Q: What does LDA give for Al2 Mo1 W1 (Cmmm)?
A: The cell volume per atom is 14.8 A^3/atom.

Task: estimate the r2SCAN result for Ti2Ni2InBi (I-42d).
Answer: cell volume per atom 17.8 A^3/atom

Q: What does SevenNet-0+D3(BJ) (machine-learned potential) give for Cd2 Mg4 O1 S1 Te4 (C2)?
A: The cell volume per atom is 27.7 A^3/atom.

Q: What does PBEsol give for Al3 Pt1 Ru2 (P4/mmm)?
A: The cell volume per atom is 13.5 A^3/atom.

Q: What does rVV10 give for auric bromide (P$\bar{1}$) (at 3 GPa)?
A: The cell volume per atom is 26.9 A^3/atom.
In the lab, AuBr3 (P21/c) at ambient pressure shows a volume of 30.66 Å³/atom (diffraction).

Q: What does mBEEF give for L12 Pt$_3$Sn (Pm$\bar{3}$m)?
A: The cell volume per atom is 15.7 A^3/atom.
In the lab, it shows a volume of 16.00 Å³/atom (diffraction).

Task: estimate the HSE06 result for Al1 Cu3 S4 (I$\bar{4}$2m) (+1.5% uniaxial strain along [001]).
Answer: cell volume per atom 18.2 A^3/atom

Task: estimate the r²SCAN+SOC result for As2 Br1 Ca4 I1 (R$\bar{3}$m).
Answer: cell volume per atom 29.7 A^3/atom